Simulation summary

According to r²SCAN, Y2Rh in Fm-3m (remark: doubtful: this method may have relaxed the cell to another structure than the given one) has a volume of 26 A^3/atom.
According to r2SCAN+rVV10, MnFePt2Ni8 in C2/m has a volume of 12 A^3/atom.
According to r²SCAN, Rb2N3I in P4/mbm has a volume of 27 A^3/atom.
At the HSE level, ScAu in P4/nmm shows a volume of 20 A^3/atom. As measured, ScAu (Pm-3m) has a volume of 19.14 Å³/atom (diffraction).
According to HSE, V3Mo5 in P4/mmm (-0.5% biaxial strain in the (001) plane) has a volume of 14 A^3/atom.
At the HSE level, TaNb2Sb3 in Imm2 (at 3 GPa) shows a volume of 20 A^3/atom.
According to HSE, SrGe2Te3 in P-3m1 has a volume of 30 A^3/atom.
According to HSE, zinc metasilicate (ZnSiO3) in R3c has a volume of 8 A^3/atom. In the lab, ZnSiO3 (C2/c) shows a volume of 11.05 Å³/atom (diffraction).
According to GGA-PBEsol, Ba2CaNbO6 in C2/m (-4.5% uniaxial strain along [100]) has a volume of 15 A^3/atom.
At the PET-OMat-S (machine-learned potential) level, scheelite-type silver(I) perrhenate shows a volume of 15 A^3/atom. As measured, it has a volume of 14.18 Å³/atom (297 K, diffraction).
At the r2SCAN+SOC level, MgCu2SiTe3Se in Cm shows a volume of 26 A^3/atom.
According to HSE, MoFeCoSi in F-43m has a volume of 12 A^3/atom.